First-principles data

Formula & Symmetry & Case & experimental value & Method & Remark & Result \\
\hline
tetragonal Al5 As3 P2 & #119 & P = 6 GPa & - & r2SCAN & - & unit cell dimension a 3.877 angstrom; unit-cell parameter c 27.35 angstrom; density 3.407 g/cc; average nearest-neighbor distance 2.367 angstrom; shortest As–X distance (X in the first shell) 2.394 angstrom; longest center-to-vertex distance in the As coordination polyhedron 2.395 angstrom \\
orthorhombic Cu1 Ga1 Pt2 & #47 & - & - & r²SCAN+SOC & - & N(E) within ~0.2 eV of EF 0.249 states/eV per atom; average electron speed at the Fermi level 8.563 10⁵ m/s \\
orthorhombic SiSe2 (silicon(IV) selenide) & #43 & at the lattice parameters of GeSe2 & - & PBEsol & - & lowest q = 0 optical phonon frequency ν_opt (minus sign if imaginary) 20.63 cm⁻¹ \\
hexagonal N5 Nb3 Ti2 & #187 & - & - & PET-OMat-S (machine-learned potential) & - & atomic volume 10.6 Å³/atom \\
cinnabar (HgS) & P3221 & - & a = 4.149, c = 9.495 Å (cinnabar, 298 K, X-ray diffraction), density 8.09 g/cm³ (vermilion) & rVV10 & - & unit cell dimension a 4.250 angstrom; unit-cell parameter c 9.700 angstrom; density 7.640 g/cc; average nearest-neighbor distance 2.442 angstrom \\
tetragonal Ag1 O4 Sc1 Sn1 & #82 & - & - & r2SCAN & without LO-TO splitting & top zone-centre optical mode 754 cm⁻¹ \\
rhombohedral SnTe2 (tin ditelluride) & #166 & - & - & r²SCAN+D3(BJ) & without LO-TO splitting & top zone-centre optical mode 184 cm⁻¹ \\
PNS & P32 & - & - & r2SCAN & - & lowest q = 0 optical phonon frequency ν_opt (minus sign if imaginary) 87.41 cm⁻¹; direction-averaged optical dielectric constant 5.578; static refractive index n(0) averaged over directions 2.362; signed birefringence (nε − nω) 0.019 \\
KTaO3 & Pm-3m & -2.4% uniaxial strain along [001] & unstrained KTaO3 (Pm-3m): volume 12.69 Å³/atom (298 K, diffraction) & PBEsol & - & atomic volume 12.4 Å³/atom \\
rock-salt HfN & Fm-3m & +1.6% uniaxial strain along [111], other dimensions held & HfN (Fm-3m): plasma energy 7.3 eV (film, 295 K, Drude-Lorentz fit to published optical spectra) & r2SCAN & doubtful: the differences between the cells may be largely numerical noise or rounding & directionally averaged bare plasma frequency 9.199 eV \\
cubic BeTe (beryllium telluride) & #216 & under +2.25% shear between [110] and [001] & unstrained BeTe (zinc blende, F-43m): smallest direct gap 4.1 eV (300 K, optical reflection) & MS1 & - & computed lowest direct band-gap energy E_dir 3.857 eV \\
hexagonal Al1 Au2 Ta1 & #194 & - & - & rev-vdW-DF2 & - & computed band gap Eg 0.00 eV \\
Rh & P63/mmc & +1% biaxial strain in the (0001) plane & - & PBEsol+DMFT & - & max. long-lived d moment (PM state) 0.158 Bohr magnetons; largest instantaneous d-electron local moment 1.332 Bohr magnetons; m*/m_band 1.241 \\
ScSi2 & Cmcm & - & - & HSE12s+SOC & - & N(E) within ~0.2 eV of EF 0.302 states/eV per atom \\
purple plague (gold dialuminide) & #225 & biaxially strained by -1.5% in the (111) plane & - & optB86b-vdW & without LO-TO splitting & top zone-centre optical mode 269 cm⁻¹ \\
trigonal F6 In1 Sb1 V1 & #143 & biaxially strained by -1% in the (0001) plane & - & rVV10 & - & magnetization M 0.33 μB per atom \\